First-principles data

Formula; Space group; Functional; Cell volume per atom [Å3/atom]; measured
SiP2; P-3m1; DFT (r2SCAN); 15.1; SiP2 (Pa-3): volume = 15.36 Å³/atom (diffraction)
Li2BaGe2; I4/mmm; r2SCAN+rVV10; 22.7; -